DFT-PBEsol gives B2 AgSc (Pm-3m) (-0.5% biaxial strain in the (001) plane) (remark: without LO-TO splitting) a highest-frequency Γ mode without LO–TO splitting of 168 cm^-1.

PET-OMat-S (machine-learned potential) predicts that Pt$_6$Al (#148) (remark: without LO-TO splitting) has a highest-frequency Γ mode without LO–TO splitting of 300 cm^-1.

r²SCAN+D3(BJ) gives CClN (Pmmn) (at 1.5 GPa) (remark: without LO-TO splitting) a highest-frequency Γ mode without LO–TO splitting of 2272 cm^-1. When CClN (Pmmn) at ambient pressure is measured, the highest zone-centre phonon is 2210 cm⁻¹ (polycrystal, 78 K, Raman).

PET-OMat-S (machine-learned potential) predicts that VPd2Ge (I4/mmm) (remark: not the ground state; without LO-TO splitting) has a highest-frequency Γ mode without LO–TO splitting of 225 cm^-1.

MACE-MPA-0 (machine-learned potential) gives Pd$_7$Sn (#225) (remark: without LO-TO splitting) a highest-frequency Γ mode without LO–TO splitting of 204 cm^-1.

DFT-PBEsol predicts that CdMnSSe (Pmm2) (remark: without LO-TO splitting) has a highest-frequency Γ mode without LO–TO splitting of 286 cm^-1.

hybrid DFT (HSE06) gives Zn$_7$Cu (#69) (remark: without LO-TO splitting) a highest-frequency Γ mode without LO–TO splitting of 198 cm^-1.

DFT (r2SCAN) gives ordered CdS$_{0.5}$Se$_{0.25}$Te$_{0.25}$ (#156) (-3% uniaxial strain along [0001], other dimensions held) (remark: without LO-TO splitting) a highest-frequency Γ mode without LO–TO splitting of 297 cm^-1.

PET-OMat-S (machine-learned potential) gives PuOs$_2$Ge$_2$ (#139) (remark: without LO-TO splitting) a highest-frequency Γ mode without LO–TO splitting of 257 cm^-1.

PET-MAD-S 1.6+D3(BJ) (machine-learned potential) gives C$_{18}$H$_{10}$Cl$_2$O$_2$S$_2$ (#2) (-3.6% uniaxial strain along [100]) (remark: without LO-TO splitting) a highest-frequency Γ mode without LO–TO splitting of 3201 cm^-1.

MACE-MPA-0 (machine-learned potential) gives ScGaAl$_2$O$_6$ (#164) (remark: without LO-TO splitting) a highest-frequency Γ mode without LO–TO splitting of 719 cm^-1.

MACE-MPA-0 (machine-learned potential) gives ordered Ba$_{0.25}$Sr$_{0.5}$Ca$_{0.25}$MgCd$_2$Co (#139) (remark: without LO-TO splitting) a highest-frequency Γ mode without LO–TO splitting of 332 cm^-1.

PET-OMat-S (machine-learned potential) gives NbPd$_3$Zn$_2$ (#123) (remark: without LO-TO splitting) a highest-frequency Γ mode without LO–TO splitting of 201 cm^-1.

PET-OMat-S (machine-learned potential) predicts that Mg$_3$Pt$_3$Al$_2$ (#71) (remark: without LO-TO splitting) has a highest-frequency Γ mode without LO–TO splitting of 352 cm^-1.

DFT-PBEsol predicts that Ni$_2$CuAl$_4$ (#166) (remark: without LO-TO splitting) has a highest-frequency Γ mode without LO–TO splitting of 332 cm^-1.

MACE-MPA-0 (machine-learned potential) predicts that TiMnAu6 (P4/mmm) (remark: without LO-TO splitting) has a highest-frequency Γ mode without LO–TO splitting of 173 cm^-1.

MACE-MPA-0 (machine-learned potential) predicts that Ti$_2$MoPd (#123) (remark: without LO-TO splitting) has a highest-frequency Γ mode without LO–TO splitting of 263 cm^-1.

MEAM (force field) predicts that Co$_7$Al (#225) (remark: without LO-TO splitting) has a highest-frequency Γ mode without LO–TO splitting of 311 cm^-1.

PET-OMat-S+D3(BJ) (machine-learned potential) gives ordered Ga$_{0.625}$Al$_{0.375}$Te$_{0.125}$Se$_{0.875}$ (#156) (remark: without LO-TO splitting) a highest-frequency Γ mode without LO–TO splitting of 442 cm^-1.

SevenNet-l3i5 (machine-learned potential) gives UPb (#221) (remark: without LO-TO splitting) a highest-frequency Γ mode without LO–TO splitting of 94 cm^-1.

DFT-PBEsol gives Na2Al2As3 (P21/c) (-1.2% biaxial strain in the (010) plane) (remark: without LO-TO splitting) a highest-frequency Γ mode without LO–TO splitting of 379 cm^-1.

SevenNet-l3i5 (machine-learned potential) predicts that C15 LaNi2 (Fd-3m) (remark: without LO-TO splitting) has a highest-frequency Γ mode without LO–TO splitting of 217 cm^-1.

r²SCAN+D3(BJ) gives CO$_2$ (#62) (at 3 GPa) (remark: without LO-TO splitting) a highest-frequency Γ mode without LO–TO splitting of 2433 cm^-1. When CO2 (alpha-CO2 (cubic), Pa-3) is measured, the highest zone-centre phonon is 2344 cm⁻¹ (film, 65 K, infrared transmission spectroscopy).

DFT (LDA) gives ZrMnIrGe (#216) (remark: without LO-TO splitting) a highest-frequency Γ mode without LO–TO splitting of 228 cm^-1.